Computed values

| crystal | space group | system | theory | remark | maximum zone-center phonon frequency (no LO-TO splitting) [1/cm] | lab value |
|---|---|---|---|---|---|---|
| trigonal YAuOS | P3m1 | - | SevenNet-l3i5 (machine-learned potential) | without LO-TO splitting | 472 | - |
| orthorhombic InGaAlSb3 | Imm2 | uniaxial strain ε = +1% along [001] | GGA-PBEsol | without LO-TO splitting | 315 | - |
| Mg3BiPAs2 | P-6m2 | at 0.5 GPa | r²SCAN | without LO-TO splitting | 434 | - |
| orthorhombic TaW | Cmmm | biaxially strained by -3.6% in the (100) plane | EAM (force field) | without LO-TO splitting | 206 | - |
| orthorhombic HfTaSi2 | Pmmn | - | MACE-MPA-0 (machine-learned potential) | without LO-TO splitting | 383 | - |
| tetragonal CaReSbBi | I4/mmm | - | GGA-PBE | without LO-TO splitting | 173 | - |
| orthorhombic Ga3AlAs4 | Amm2 | pressure: 8 GPa | LDA | without LO-TO splitting | 410 | - |
| rhombohedral CsNaCl2 | R-3m | - | RPBE | without LO-TO splitting | 144 | - |
| monoclinic CaCuF3 | P2/m | - | PET-MAD-S 1.6 (machine-learned potential) | without LO-TO splitting | 560 | - |
| MnPdTi2O6 | R3 | - | PET-OMat-S (machine-learned potential) | without LO-TO splitting | 646 | - |
| beta-divanadium pentoxide | P21/m | - | CHGNet 0.3.0+D3(BJ) (machine-learned potential) | doubtful: it relaxed to a cell whose proportions differ from the given one's by over 8%; without LO-TO splitting | 992 | highest zone-centre phonon = 1017 cm⁻¹ (powder, Raman spectroscopy) |
| rhombohedral InGaPSb | R3m | biaxially strained by +1.5% in the (0001) plane, cell otherwise fixed | GGA-PBEsol | without LO-TO splitting | 322 | - |
| YSc2AlN4 | Cm | - | PET-OMAD-S (machine-learned potential) | without LO-TO splitting | 652 | - |
| wurtzite CuCl | P63mc | +0.5% biaxial strain in the (0001) plane | GGA-PBE | without LO-TO splitting | 244 | unstrained CuCl (F-43m): highest zone-centre phonon = 166 cm⁻¹ (4.2 K, inelastic neutron scattering) |
| rhombohedral K2ClBr | R-3m | - | GGA-PBEsol | without LO-TO splitting | 150 | - |
| rhombohedral Ga5AlAs3Sb3 | R3 | - | PET-OMat-S (machine-learned potential) | without LO-TO splitting | 334 | - |